Computed values

compound  symmetry  system  method  remark  result  measured
tetragonal LaRu$_2$SiAs  No. 107  -  DFT (LDA)  -  calculated band gap 0.00 eV  -
orthorhombic RuCuAl$_2$  No. 65  -  DFT-r2SCAN  -  ρ(300 K) 12.7 micro-ohm cm  -
Ru2CuAl3  P3m1  -  DFT-HSE06  -  average DOS within approximately ±0.2 eV of the Fermi level 0.464 states/eV per atom  -
monoclinic Sr$_6$AsN  No. 12  -1% uniaxial strain along [100]  r²SCAN+D3(BJ)-ATM  -  mean atomic volume 39.2 Å^3/atom  -
h-MgO  P63/mmc  -  DFT-PBEsol  -  mean atomic volume 11.1 Å^3/atom  MgO (Fm-3m): volume = 9.34 Å³/atom (diffraction)
orthorhombic WP$_2$  No. 36  -1% biaxial strain in the (001) plane  PET-OMAD-S (machine-learned potential)  without LO-TO splitting  highest phonon wavenumber at q = 0 (without LO–TO splitting) 527 cm-1  unstrained WP2 (Cmc21): highest zone-centre phonon = 550 cm⁻¹ (single crystal, Raman scattering)
LaPdIn2Si  Imm2  -  DFT-r2SCAN  -  average DOS within approximately ±0.2 eV of the Fermi level 0.245 states/eV per atom  -
monoclinic Hf$_2$ZrN$_4$  No. 12  -  DFT-PBEsol  doubtful  direction-averaged optical dielectric constant 10.45; isotropically averaged refractive index n(λ → ∞) 3.232  -
cubic IrIn$_2$  No. 225  -  DFT-PBEsol  -  bulk modulus B 122 GPa  -
rhombohedral ordered Mg$_{0.25}$Cd$_{0.75}$Se$_{0.25}$Te$_{0.75}$  No. 160  +1.2% shear strain between [11-20] and [0001]  r²SCAN+D4  -  E(ε) − E(0) 0.181 meV per atom; σ$_{shear}$ 0.148 GPa  -
TaNiSi  P-6m2  -  r²SCAN+rVV10  -  calculated band gap 0.00 eV  -
trigonal Mg$_3$Hg$_3$Se$_5$Te  No. 156  -  PET-OMAD-S (machine-learned potential)  -  arithmetic mean of the Voigt and Reuss shear moduli 12.50 GPa; E$_{VRH}$ 34.34 GPa; single-crystal elastic constant C11 63.04 GPa; single-crystal elastic constant C12 41.03 GPa; single-crystal elastic constant C13 32.98 GPa; single-crystal elastic constant C33 67.13 GPa  -